First-principles data

crystal; space group; system; measured; functional; remark; result
AgK2SbO4; I-4; (001) biaxial strain, ε = -1%; -; vdW-DF3-opt2; -; "strain energy E_s 0.923 meV atom⁻¹; average in-plane stress (tensile positive) -0.720 GPa"
zinc-blende BeS; F-43m; -1.5% biaxial strain in the (001) plane; unstrained BeS (F-43m): band gap = 5.5 eV; DD-r²SCANH; -; calculated energy band gap 4.51 eV
AcLaLi4KCsAs4; Cm; -; -; DFT (PBEsol); -; "mass density 4.583 g/cm³; mean distance to the closest neighbouring atom 2.825 angstrom; cell parameter a 19.62 angstrom; unit-cell edge length b 4.478 angstrom; length of lattice vector c 7.769 angstrom; conventional unit-cell parameter β 113.3 °"
intermetallic TiTa3Nb4; P4/mmm; -; -; DFT (PBEsol); -; formation energy 0.02 eV atom⁻¹
ordered Sc0.5In0.25Ga0.25N; P2/m; (001) biaxial strain, ε = +0.8%; -; r2SCAN meta-GGA; -; calculated E_g (direct) 2.272 eV
ordered In0.5Al0.5N; Pmm2; -; -; DFT (PBEsol); -; bulk modulus 166 GPa
1T-TaS2; -; -; TaS2 (Fmm2): volume = 35.06 Å³/atom (diffraction); r²SCAN+D3(BJ); -; average volume per atom 19.3 Å^3/atom
NiAlP (nickel aluminum phosphide); F-43m; -; -; DFT-LDA; without LO-TO splitting; highest phonon wavenumber at q = 0 (without LO–TO splitting) 326 cm⁻¹
intermetallic Ba2Ca6Zn3Ag; I4mm; -; -; PET-OMAD-S (machine-learned potential); -; "S-wave velocity of the polycrystalline material 1.993 km/s; θ_D from elastic constants 207.7 K"
ordered PbSe0.25S0.5Te0.25; Cmmm; -; -; r2SCAN meta-GGA; -; maximum phonon frequency at Γ (simulation cell) 192.5 cm⁻¹
intermetallic HfNb2Au9; P-3m1; cell parameters taken from Nb2VAu9; -; MACE-MPA-0 (machine-learned potential); without LO-TO splitting; highest phonon wavenumber at q = 0 (without LO–TO splitting) 139 cm⁻¹
intermetallic Zr4CuZn; P4/mmm; -; -; r2SCAN meta-GGA; -; formation energy -0.17 eV atom⁻¹
Cd3PbS2Te2; P3m1; -; -; SCAN; doubtful: it includes the strain energy of another functional's geometry; formation energy -0.48 eV atom⁻¹
Nb2GaP; R-3m; -; -; DFT (PBEsol); without LO-TO splitting; highest phonon wavenumber at q = 0 (without LO–TO splitting) 421 cm⁻¹
intermetallic MoCu; P6_3/mmc; -; -; DFT-LDA; -; calculated energy band gap 0.00 eV
BP; P4_2/mnm; -; BP (F-43m): volume = 11.77 Å³/atom (diffraction); HSE06 hybrid DFT; -; average volume per atom 12.2 Å^3/atom